PdAuAgIn [#119], -2.4% isotropic strain within the (100) plane by HSE → calculated E_g 0.00 eV
InAl₃AsSb₃ [#160], in the unit cell of InAl₃PSb₃ by r²SCAN → calculated E_g 0.91 eV
Ba₂CaNbSe₆ [#12] by HSE12s → calculated E_g 0.00 eV
Ta₂W₇ [#164] by LAK → calculated E_g 0.00 eV
CsSnSe3 [P-1] by TASK → calculated E_g 1.91 eV
BaSrPd₂P₂ [#164] by HSE → calculated E_g 0.00 eV
K₂TlAsCl₆ [#146], +1.6% biaxial (11-20) strain at constant perpendicular cell length by DD-RSH-CAM (remark: doubtful: the cells may differ in a second way, such as a distortion that only some of them made, so their differences needn't come from the stated change) → calculated E_g 4.44 eV
HfTi₂NbN₄ [#156] by HSE → calculated E_g 0.00 eV
Cs₂NaLiTe₂ [#115] by PBEsol+D3(BJ) → calculated E_g 2.25 eV
Pt₃Al [#221], -3.6% isotropic strain within the (001) plane by OFR2 → calculated E_g 0.00 eV
Cs3Li3P2 [R-3m], on the lattice of Cs3Li3As2 by GW (G0W0 from PBEsol) → calculated E_g 1.93 eV
Sr2PbO4 [I4/mmm] by HSE → calculated E_g 2.63 eV [experiment: Sr2PbO4 (Pbam): optical gap 1.75 eV (roughly, at room temperature, by diffuse reflectance, on a powder)]
AlVO₄ [#63] by GW (G0W0 from r2SCAN) → calculated E_g 5.52 eV
MgCd₄O₅ [#82], [001] axis strained uniaxially by -1.5% by TASK → calculated E_g 1.53 eV
ScAlN₂ [#129] by HSE → calculated E_g 1.28 eV
Ba₂RhTaO₆ [#225] by HSE → calculated E_g 3.09 eV
karrooite (MgTi2O5) [Cmcm] by DSH → calculated E_g 5.85 eV [experiment: band gap 3.6 eV (298 K)]
SrNi2Ga3 [P6/mmm] by HISS → calculated E_g 0.00 eV
KAgB₂O₄ [#8] by r²SCAN → calculated E_g 3.29 eV
Zn₃InAlS₆ [#160] by HSE06+D3(BJ) → calculated E_g 0.86 eV
Al3BNP3 [Cm], at 2 GPa by SOGGA → calculated E_g 0.00 eV
Pt₃PdSi₂ [#21] by AM05 → calculated E_g 0.00 eV
monoclinic Cu₂SiS₃ [#9], +3% isotropic strain within the (001) plane by B3LYP → calculated E_g 2.72 eV [experiment: unstrained Cu2SiS3 (Cc): band gap 2.56 eV (powder)]
Heusler FeCo₂Ge, uniaxial strain ∥ [111]: +1.6%, transverse dimensions constant by GGA-PBEsol → calculated E_g 0.00 eV